Computed values

According to HSE, a (100)-oriented BaRh₂GaAs surface in I4mm (film thickness 8.4 Å) has a work function of 3.81 eV.

At the GGA-PBEsol level, a (11-20)-oriented Co₄Pd₂Ni surface in R3m (film thickness 3.9 Å) shows an E_surf of 2.33 J/m².

According to HSE, WTiSiGe₃ in C2 has an electronic density of states near the Fermi level (within about 0.4 eV) of 0.265 states/eV per atom.

At the HSE level, a neutral O vacancy (next to 1 Al and 3 Ga) in CuGa4AlO8 in F-43m (28-atom cell, from the pure elements) (remark: doubtful: it includes the strain energy of another functional's geometry) shows a defect formation energy of 5.93 eV.

According to HSE, Rb₂TiCl₄Br₂ in I4/mmm has a volume of 31.0 Å^3/atom.

At the PBEsol+DMFT level, a (10-11)-oriented Fe₂Sb₃ surface in R-3c (film thickness 7.8 Å) shows a largest paramagnetic-state d-shell local moment at long times of 1.902 μ_B, a largest instantaneous d-shell magnetic moment of 2.348 μ_B and a quasiparticle mass enhancement of 2.994.

According to r²SCAN, a Pb atom occupying a Sn lattice site (next to 4 S and 2 Se) in a sheet of HfSn₂S₃Se₃ (dopant: Pb, 10%) has an E_vac − E_CBM of 5.83 eV.

At the PBE0 level, LuVO₄ in C2/c shows a calculated maximum bandgap in the neighbourhood of the Fermi energy of 5.082 eV and a calculated energy gap between occupied and unoccupied states of 5.082 eV. In experiments on LuVO4 (I41/amd), the band gap is 3.76 eV (optical absorption).